Crystal & Symmetry & Functional & Remark & Result & experimental value \\
\hline
K2SnSe3 & C2/m & r2SCAN meta-GGA & - & volume 34.6 Å³/atom & - \\
Li2BaSn & Fm-3m & the RPA on formation and cohesion (on PBEsol's orbitals) & - & cohesive energy by the RPA 2.46 eV per atom & - \\
InS & Pccn & DFT (PBE) & - & formation energy -0.53 eV/atom & InS (Pnnm): formation enthalpy -138.1 kJ/mol (298.15 K) \\
AgCaO2 & C2/m & r2SCAN meta-GGA & - & formation energy -1.66 eV/atom & - \\
CuPt-ordered InAlP2 & R3m & r2SCAN+rVV10 & - & computed gap's slope with the logarithm of the volume 1.92 eV; gap's slope with pressure -24.0 meV per GPa; computed least direct gap's slope with the logarithm of the volume -6.18 eV & - \\
(H3O)HPCl3 & P1 & r2SCAN+D4 & - & formation energy -0.74 eV/atom & - \\
ZrOs & Pm-3m & DFT (PBE) & - & volume 17.7 Å³/atom & volume 17.37 Å³/atom (diffraction) \\
ZnSb2O6 & P-31m & r2SCAN+rVV10 & - & volume 11.5 Å³/atom & ZnSb2O6 (P42/mnm): volume 11.19 Å³/atom (diffraction) \\
NH4FeS2 & C2/c & r2SCAN meta-GGA & - & net magnetic moment 0.00 μB/atom & - \\
Hg3MnSe4 & Pmn2_1 & r2SCAN meta-GGA & - & largest atomic moment 4.27 μB; magnetisation 0.00 T; size of the spin polarisation at Fermi level 0.0 %; lead of parallel spins over the best other order -11 meV per magnetic atom & - \\
LiNdPb6 & Fm-3m & r2SCAN meta-GGA & 4f levels left out & computed band gap 0.00 eV & - \\
MgMo3S4 & P-1 & r2SCAN meta-GGA & - & volume 17.7 Å³/atom & - \\
Rb2MgNiF6 & P4/mmm & r2SCAN+U & - & density 4.54 g/cm³; energy above competing phases -8 meV/atom & - \\
KCN & C2/m & r2SCAN meta-GGA & - & formation energy -0.35 eV/atom & KCN (Fm-3m): formation enthalpy -113.1 kJ/mol \\
CdFeF4 & P2/c & r2SCAN+U & - & computed least direct gap 1.65 eV & - \\
Gd2Co3Ga & R-3m & r2SCAN meta-GGA & - & largest atomic moment 7.40 μB; magnetisation 1.69 T & - \\